Calculated properties

Q: What does HSE06 give for a Cd-for-In substitution (next to 3 As and 1 P) in In4GaP2As3 [C2] (1/12 substitution)?
A: The theoretical widest gap near the Fermi level is 0.871 eV and the theoretical gap between filled and empty levels is 0.000 eV.

Task: estimate the rMS-RPBEl result for Pb2SSe [P4/nmm].
Answer: theoretical widest gap near the Fermi level 0.495 eV and theoretical gap between filled and empty levels 0.495 eV
In experiments on PbS0.5Se0.5 (alloy, Fm-3m), the band gap is 0.33 eV (300 K).

Task: estimate the HSE06 result for Ga substituting for V in Sr3V2O8 [R-3m] (1 in 4).
Answer: theoretical widest gap near the Fermi level 3.175 eV, theoretical gap between filled and empty levels 0.000 eV, net spin moment of the cell 2 μB and largest spin moment on one atom 0.488 μB
In experiments on undoped Sr3V2O8 (rhombohedral, R-3m), the optical gap is 3.85 eV (fundamental absorption boundary, optical absorption).

Q: What does PBE0 give for a neutral O vacancy defect in Sr2PtNiO6 [R-3] (calculated in a cell of 40 atoms) (remark: doubtful)?
A: The theoretical widest gap near the Fermi level is 1.239 eV and the theoretical gap between filled and empty levels is 1.239 eV.